Measurements on Ta (Im-3m) find a longitudinal speed of sound of 4.19 km/s (polycrystal, ambient reference value in a shock-compression study), a transverse speed of sound of 2036 m/s, or 2.036 km/s (293 K) and a Debye temperature of 245 K (bcc, calorimetric, approximate). vdW-DF-cx gives Ta (space group Im-3m) a longitudinal speed of sound of 4.19 km/s, a transverse speed of sound of 1.98 km/s and a Debye temperature of 255 K. Experiment gives Bi2Cs (Fd-3m) a Debye temperature of 123 K (single crystal, calorimetric, low-temperature specific heat). r2SCAN+rVV10 predicts that Laves phase Bi2Cs (space group Fd-3m) has a longitudinal speed of sound of 2.46 km/s, a transverse speed of sound of 1.22 km/s and a Debye temperature of 121 K.